DFT results

With PET-OMat-S (machine-learned potential), we obtain for TiMnCoSn in F-43m (-1.5% biaxial strain in the (001) plane) a lowest ω_opt(Γ) (< 0 if imaginary) of 212.3 1/cm.
With DFT-PBEsol, we obtain for ordered Cd₀.₇₅Mg₀.₂₅S₀.₇₅Se₀.₂₅ in No. 160 a formation enthalpy of -0.8 eV per atom.
Calculations on ordered Cd₀.₂₅Hg₀.₂₅Zn₀.₅Te in No. 111 with DFT-PBEsol yield a computed Eg of 0.4 eV.
Calculations on CaZn₂As₂ in No. 164 (-2% (0001) biaxial strain) with DFT (r2SCAN) yield a computed Eg^dir of 1.224 eV.
Calculations on magnesium chromate in No. 141 with PET-MAD-S 1.6 (machine-learned potential) (remark: doubtful: the cell is unstable against strain in DFT) yield a C11 of 193.2 GPa, a C12 of 62.82 GPa, a C13 of 70.84 GPa, a C33 of 184.2 GPa and a C44 of -34.45 GPa.
Calculations on NiAg₃ in No. 221 with hybrid DFT (HSE06) yield a lowest ω_opt(Γ) (< 0 if imaginary) of 110.3 1/cm.
With DFT-PBEsol, we obtain for Ta2GaGe in R3m (remark: without LO-TO splitting) a maximum zone-center phonon frequency (no LO-TO splitting) of 243 1/cm.
With DFT (LDA), we obtain for α-quartz silica in No. 154 (under an applied pressure of 3 GPa) a computed Eg of 6.2 eV. Measurements on SiO2 (quartz, P3121) at ambient pressure find a band gap of 9.0 eV (approximate).
With PET-OMat-S (machine-learned potential), we obtain for Li₂Ni₃Si in No. 166 a lowest ω_opt(Γ) (< 0 if imaginary) of 106.2 1/cm.
Calculations on Mn₃FeAl₄ in No. 123 (+1.5% (110) biaxial strain) with SevenNet-0 (machine-learned potential) yield a total energy per atom referenced to zero strain of 4.377 meV/atom and a mean in-plane stress (negative in compression) of 3.527 GPa.
With r2SCAN-L, we obtain for MgGeTe₂ in No. 166 (remark: doubtful) a me* of 0.21 m₀.
Calculations on rutile vanadium dioxide (-1% axial strain in the [110] direction) with DFT-PBEsol yield a volume per atom of 10 A^3/atom. In the lab, unstrained VO2 (P42/mnm) shows a volume of 9.77 Å³/atom (diffraction).
With DFT (r2SCAN), we obtain for Hf2V3Cr in R-3m (remark: without LO-TO splitting) a maximum zone-center phonon frequency (no LO-TO splitting) of 274 1/cm.
With DFT-PBEsol, we obtain for VCuAu2 in I-4m2 (remark: not the ground state) a C12 of 154.4 GPa, a C13 of 140.3 GPa, a C33 of 206.1 GPa, a C44 of 70.24 GPa, a largest local spin magnetic moment μ_spin of 1.854 Bohr magnetons and a νH of 0.362.
With DFT-PBEsol, we obtain for TiV₂Mn₃ in No. 123 a density of electronic states g(E) within roughly 0.4 eV on either side of the Fermi level of 0.619 states/eV per atom, a DOS spin polarization near EF of -13.37 % and a largest local spin magnetic moment μ_spin of 0.368 Bohr magnetons.
With mTASK, we obtain for Al₃BP₄ in No. 160 a computed Eg^dir of 2.083 eV.